DFT results

RPBE predicts that TlInP₂Se₆ (P-1) (remark: it relaxed far from the starting structure) has a lattice constant a of 6.751 Å, a lattice parameter b of 9.158 Å, a c-axis length of 13.326 Å, an α of 108.96 deg, an angle β between lattice vectors a and c of 97.75 deg and a γ of 99.32 deg.
HSE06+D3 gives Ba₄Ga₄SnSe₁₂ (P-42₁c) a heat of formation of -1.40 eV/atom.
r2SCAN+D3 gives hexagonal Pd2Ge (P-62m) a lattice constant a of 6.646 Å and a c-axis length of 3.478 Å. Measurements on Pd2Ge (P-62m) find a = 6.712, c = 3.408 Å (Fe2P type).
LAK predicts that YNiC₂ (Amm2) has a compressional wave velocity v_p of 7.09 km s⁻¹, a transverse acoustic velocity of 4.15 km s⁻¹ and a Debye temperature (Θ_D) of 586 K. Experimentally, YNiC2 (Cm) has a Debye temperature of 582 K (calorimetric, relaxation calorimetry).